Simulation summary

Task: estimate the DFT-PBEsol result for Ir$_{6}$NbW in P$\bar{6}$m2, #187 (+2% uniaxial deformation along [0001]).
Answer: mean atomic volume 14.6 Å^3/atom

Task: estimate the DFT-PBEsol result for C$_{2}$CrTi in R$\bar{3}$m, #166 (+0.5% biaxial strain parallel to (0001)).
Answer: mean atomic volume 9.0 Å^3/atom

Q: What does GFN1-xTB (tight binding) give for AsGa in R$\bar{3}$m, #166?
A: The mean atomic volume is 25.4 Å^3/atom.
In experiments on AsGa (F-43m), the volume is 22.59 Å³/atom (diffraction).

Q: What does PET-OMAD-S (machine-learned potential) give for CdCl$_{6}$Cs$_{2}$Sn in P4/mmm, #123?
A: The mean atomic volume is 30.8 Å^3/atom.